iron vanadate-IV
functional: SevenNet-l3i5 (machine-learned potential)
Hill shear modulus: 56.75 GPa
E_VRH: 153.0 GPa
Poisson's ratio (Hill): 0.348
vL (polycrystal): 7.289 km s⁻¹
aggregate shear-wave velocity VS: 3.521 km s⁻¹
Debye temperature derived from elastic moduli: 541.1 K

MgHfN2 in #156, -1% biaxial strain in the (11-20) plane
functional: HSE06+BSE
binding energy E_bind of the lowest momentum-direct exciton: 0.456 eV
lowest optically allowed excitonic transition energy: 3.915 eV
n(589 nm) with excitonic effects: 2.736

2H graphite (carbon)
functional: LDA
V/N: 8.3 Å³ per atom
experimental value: volume = 8.82 Å³/atom (diffraction)

CaCuO2 in #59
functional: revTPSS
magnetic moment per atom: 0.25 μ_B/atom

RhCuAl6 in P-6m2
functional: PET-OMat-S (machine-learned potential)
remark: without LO-TO splitting
maximum zone-center phonon frequency (no LO-TO splitting): 359 cm-1

CaLaCu2Si4 in #38
functional: r2SCAN
electronic DOS in a window of about ±0.2 eV centered on the Fermi energy: 0.307 states/eV per atom

HgSnSTe in #123
functional: WC
electronic DOS in a window of about ±0.2 eV centered on the Fermi energy: 0.253 states/eV per atom
Fermi velocity averaged over the Fermi surface: 7.506 10⁵ m/s

Ru3Ag2Cu2 in #107
functional: SevenNet-0 (machine-learned potential)
V/N: 14.4 Å³ per atom